With PET-OMat-S (machine-learned potential), we obtain for YCu₂As₂ (space group #164) (remark: without LO-TO splitting) a highest-frequency Γ mode without LO–TO splitting of 213 cm⁻¹.
Calculations on tellurium trioxide (space group #58) with optPBE-vdW (remark: without LO-TO splitting) yield a highest-frequency Γ mode without LO–TO splitting of 739 cm⁻¹.
With r²SCAN+D3(BJ), we obtain for Cu2ZrCl6 (space group R-3) (remark: without LO-TO splitting) a highest-frequency Γ mode without LO–TO splitting of 325 cm⁻¹.
With rVV10, we obtain for SnSb₂Te₄ (space group #166) (+2.4% biaxial strain in the (0001) plane, other dimensions held) (remark: without LO-TO splitting) a highest-frequency Γ mode without LO–TO splitting of 144 cm⁻¹. When unstrained SnSb2Te4 (rhombohedral septuple-layer, R-3m) is measured, the highest zone-centre phonon is 162.4 cm⁻¹ (single crystal, 300 K, Raman).